First-principles data

Q: What does r²SCAN give for Ni$_{3}$Si$_{4}$ (space group R-3m)?
A: The clean-limit London penetration depth (r2SCAN, with any spin-orbit correction) is 36 nm, the clean-limit coherence length (r2SCAN, with any SOC correction) is 1091 nm, the electron–phonon coupling constant times mean square phonon energy (r2SCAN, including any spin–orbit correction) is 283 meV² and the Allen-Dynes logarithmic average frequency ω$_{ln}$ (r2SCAN, any SOC correction included) is 19.1 meV.

Task: estimate the HSE06 result for CdAlSbTe (space group R3m).
Answer: theoretical minimum direct energy gap 1.78 eV

Q: What does r2SCAN, from the optical spectrum give for Fe$_{8}$Zn (space group I4/mmm)?
A: The Drude plasma energy ħω_p is 5.97 eV.

Q: What does r2SCAN, from the optical spectrum give for Nb$_{3}$MoSe$_{2}$S$_{6}$ (space group Imm2)?
A: The Drude plasma energy ħω_p is 2.42 eV.

Q: What does r2SCAN+rVV10 give for orthorhombic Y$_{2}$TiO$_{5}$?
A: The incompressibility is 151 GPa.

Task: estimate the r²SCAN result for MnPd$_{4}$Au$_{4}$ (space group I4/mmm).
Answer: net magnetic moment μ 0.51 μ_B/atom

Q: What does HSE06 give for Rb$_{2}$AgScCl$_{6}$ (space group Fm-3m)?
A: The highest zone-centre vibrational wavenumber from HSE06, excluding the LO shift is 302 1/cm.

Task: estimate the HSE06 result for AgTiF$_{6}$ (space group P-1).
Answer: V/N 15.8 A^3/atom
Experimentally, it has a volume of 14.10 Å³/atom (diffraction).

Q: What does r²SCAN give for Fe$_{2}$Al$_{4}$O$_{9}$ (space group P-3c1)?
A: The heat of formation is -2.71 eV/atom.

Task: estimate the r²SCAN result for LaCr$_{2}$Si$_{2}$C (space group P4/mmm).
Answer: net magnetic moment μ 0.00 μ_B/atom

Task: estimate the r2SCAN+U result for CaLaCrTiO6 (space group P21).
Answer: incompressibility 189 GPa

Q: What does Boltzmann transport with scattering in proportion to the density of states (r2SCAN's bands fitted to HSE06's, with spin-orbit coupling) give for In$_{7}$AlAs$_{8}$ (space group F-43m) (temperature: 900, bands: hse06)?
A: The thermoelectric power of the undoped compound at 900 K, with relaxation time inversely proportional to the density of states is -311 μV K⁻¹.

Task: estimate the r²SCAN result for K3HgO (space group P21/m).
Answer: net magnetic moment μ 0.00 μ_B/atom

Task: estimate the r2SCAN+U result for CaCoF6 (space group R-3).
Answer: Λ$_{50}$ (r2SCAN+U phonon BTE, 300 K) 12.1 nm and r2SCAN+U BTE 4ph share of heat-carrying phonon scattering at T = 300 K 29.8 %

Task: estimate the HSE06 result for KMn$_{4}$Se$_{8}$ (space group R-3m).
Answer: theoretical bandgap energy 0.00 eV

Q: What does Ziman's formula (on r2SCAN's electron-phonon coupling, with PBEsol's spin-orbit correction) give for Hf$_{3}$AlO (space group Cmcm)?
A: The relative increase in electron-phonon resistivity with temperature at 300 K in r²SCAN (spin-orbit correction included, if any) is 0.377 % per K.